DFT results

compound & space group & system & measured & functional & remark & result \\
\hline
HfGe2 & Cmcm & neutral B interstitial, 30-atom cell & - & TPSS & - & DOS near E_F (about ±0.4 eV) 0.293 states/eV per atom \\
SrFe2As2 (strontium iron arsenide) & #139 & (101) slab, 7.5-Å-thick slab & - & GGA-PBE & doubtful & specific surface energy 1.16 J m-2 \\
m-hafnium dioxide & - & - & volume 11.53 Å³/atom (diffraction) & PET-OMAD-S+D3(BJ) (machine-learned potential) & - & volume per atom 11.1 Å³/atom \\
Ag4 C1 Ge1 S6 & #8 & - & - & GGA-PBE & - & calculated minimum direct energy gap 0.628 eV \\
Mo1 S3 Te1 V1 & #156 & - & - & PBE+D3(BJ) & - & DOS near E_F (about ±0.4 eV) 0.416 states/eV per atom; spin polarization near the Fermi level -26.04 %; largest single-site spin moment (m_max) 0.569 Bohr magnetons \\
GaS (gallium monosulfide) & #160 & freestanding sheet, 3-layer stack & GaS (P63/mmc): ionisation energy 6.5 eV (ultraviolet photoemission in ultrahigh vacuum) & r²SCAN+D3(BJ) & - & ionization energy 6.04 eV \\
ordered Ga0.5Al0.5P & #8 & - & - & PET-OMAD-S (machine-learned potential) & - & formation energy from the elements -0.48 eV atom⁻¹ \\
ordered Ga0.5Al1.5O3 & #8 & neutral point defect V(O) (site 5 of 6), relative to the pure elements, supercell of 30 atoms & - & MACE-MPA-0 (machine-learned potential) & - & defect formation enthalpy ΔH_f 6.05 eV \\
θ-aluminium oxide & #12 & neutral point defect V(Al) (6-fold site), supercell of 30 atoms & - & GGA-PBE & - & average displacement of first-nearest-neighbor atoms away from the defect site 0.216 Å; largest displacement of a host atom 0.369 Å \\
Pd4 Se1 & #114 & (001) slab, 5.6-Å-thick slab & - & r²SCAN & - & DOS near E_F (about ±0.2 eV) 0.778 states/eV per atom \\
SiSn & Amm2 & (010) surface, 12.7 Å film, hydrogen-capped & - & GGA-PBEsol & - & calculated minimum direct energy gap 0.847 eV \\
ordered WS0.5Se1.5 & #156 & neutral point defect V(Se) (site 1 of 3), supercell of 24 atoms & - & rev-vdW-DF2 & - & average displacement of first-nearest-neighbor atoms away from the defect site -0.066 Å; largest displacement of a host atom 0.080 Å \\
ordered PbSe0.5S0.5 & #123 & - & - & GGA-PBE & - & bulk modulus 49 GPa \\
ordered NbAs0.25P0.75 & #5 & point defect Si(P) (site 1 of 2), Si doping level: 8.33% & - & GGA-PBEsol & doubtful: the average over energy may be far from the value at the Fermi level itself, and can even change the other way & DOS near E_F (about ±0.4 eV) 0.300 states/eV per atom \\
Al1 Cl4 Cr3 O4 & - & neutral point defect V(O) (next to 4 Cr) in a sheet, supercell of 24 atoms & - & GGA-PBEsol & - & cell spin magnetic moment 18 Bohr magnetons; largest single-site spin moment (m_max) 2.719 Bohr magnetons \\
Tl2O (thallous oxide) & - & point defect F(O) in a sheet, 1-in-12 replacement & - & r²SCAN & - & a-axis lattice constant 3.515 Å; geometric thickness (center to center of the outermost atoms) 3.173 Å; average distance from the impurity site to the 6 nearest atoms 2.665 Å; relative change in area per atom -0.828 % \\
rock-salt ScN & Fm-3m & (110) surface, 6.4 Å film & - & GGA-PBE & - & ionization energy 3.50 eV \\
Th2CeO6 & Immm & neutral Ce vacancy, 36-atom cell, from the pure elements & - & PET-OMat-S (machine-learned potential) & - & defect formation enthalpy ΔH_f 16.35 eV \\
Ca1 F8 Zn3 & #221 & - & - & revPBE & doubtful: the cell and its end members may not have kept one structure & energy of mixing ΔE_mix (reference states: CaF2 and ZnF2, both in space group Fm-3m) 13.97 meV atom⁻¹ \\
Cu12 Ge1 Si1 Sn2 & #42 & - & - & RPBE & doubtful: it includes the strain energy of another functional's geometry & energy of mixing ΔE_mix (reference states: Cu6SnGe and Cu6SnSi, both in space group Pmm2) 0.399 meV atom⁻¹ \\
Pd2GeSi & Pmn21 & - & - & MACE-MPA-0 (machine-learned potential) & - & Hill-averaged shear modulus G_H 48.91 GPa; Hill-averaged Young's modulus 129.7 GPa \\
TlI (thallous iodide) & #225 & (001) slab, 14.2-Å-thick slab & TlI (Cmcm): ionisation energy 5.6 eV (photoelectric emission) & HSE & - & ionization energy 5.86 eV \\
zinc-blende AlP & F-43m & - & static permittivity 9.8 (zincblende, 298 K) & r²SCAN & - & static dielectric constant κ 9.5 \\
Mg3Hg3SeS5 & Cm & - & - & GGA-PBE & - & electron effective mass m* 0.10 mₑ \\
HfNbS4 & P2/m & sheet, 1 layer & - & LDA & - & E_vac − E_F 5.61 eV \\
S1 Se1 Zr1 & #156 & neutral point defect F(i), relative to the pure elements, supercell of 27 atoms & - & PBE+D3(BJ) & - & defect formation enthalpy ΔH_f -1.74 eV \\
Cu2Sb & - & (100) film, about 8 Å thick, with Au for the outermost Cu & - & GGA-PBE & - & average nearest-neighbour interatomic distance 2.660 Å; geometric thickness (center to center of the outermost atoms) 7.703 Å; separation between a replacement atom and the closest atom in the rest of the thin film 2.682 Å \\
Cu2 Fe1 N1 Pd1 & #123 & - & - & GGA-PBE & - & DOS near E_F (about ±0.4 eV) 0.531 states/eV per atom; spin polarization near the Fermi level -69.15 %; largest single-site spin moment (m_max) 2.571 Bohr magnetons \\
Hf2ZrCN2 & I4mm & - & - & PET-OMat-S (machine-learned potential) & - & elastic constant C44 132.6 GPa; Poisson's ratio (Voigt–Reuss–Hill average) 0.236; isotropic aggregate V_P 6.337 km/s; transverse sound velocity v_t of the polycrystalline aggregate 3.726 km/s; θ_D^el 535.3 K \\
B2 ScCu & Pm-3m & - & band gap 0 eV (CsCl type, a metal, no gap) & GGA-PBEsol & - & calculated E_gap 0.00 eV \\
ZnCdO2 & P-4m2 & - & - & PBEsol+D3(BJ) & doubtful: it includes the strain energy of another functional's geometry & energy of mixing ΔE_mix (reference states: ZnO and CdO, both in space group F-43m) 17.77 meV atom⁻¹ \\
Ni1 Sn2 Zn1 & #164 & point defect Ag(Zn), 25% Ag doping, -2% biaxial strain in the (0001) plane & - & GGA-PBE & - & DOS near E_F (about ±0.4 eV) 0.407 states/eV per atom \\